compound; space group; case; measured; theory; remark; largest single-site spin moment (m_max) [μB]
(001) gadolinium sesquitelluride surface; Pnma; 11.6 Å thick film; -; HISS; -; 7.082
NiMnS₄; C2/m; two-dimensional crystal, 2-layer; -; HSE06; -; 3.304
(112̄0) chromium dinitride surface; P6̄m2; 8.0 Å thick film; -; r2SCAN+rVV10; doubtful; 2.459
FeGeOSe; Pca21; -; -; r2SCAN+rVV10; not the ground state; 3.384
α-CuI₂O₆; -; -; -; PBEsol; -; 0.605
Mn₃Rb₂S₄; Ibam; -; -; r2SCAN; not the ground state; 4.408
KVS2O8; C2/m; -; -; r2SCAN; -; 1.665
Na4H12N8C8O11F; Cm; -; -; r2SCAN; -; 0.468
nickel(II) molybdate; Cmcm; -; NiMoO4 (C2/m): ordered moment = 1.62 μB (for Ni, 1.5 K, neutron powder diffraction); HSE06; -; 1.755
BaOsFeO6; P312; (11-20) surface, 10.2 Å film; -; PBEsol; doubtful; 2.616
WMnCa₂N₄; Pmn2₁; -; -; r2SCAN+rVV10; -; 4.056
(001) nickel(II) metavanadate surface; C2/c; 10.6 Å thick film; -; r2SCAN+rVV10; -; 1.675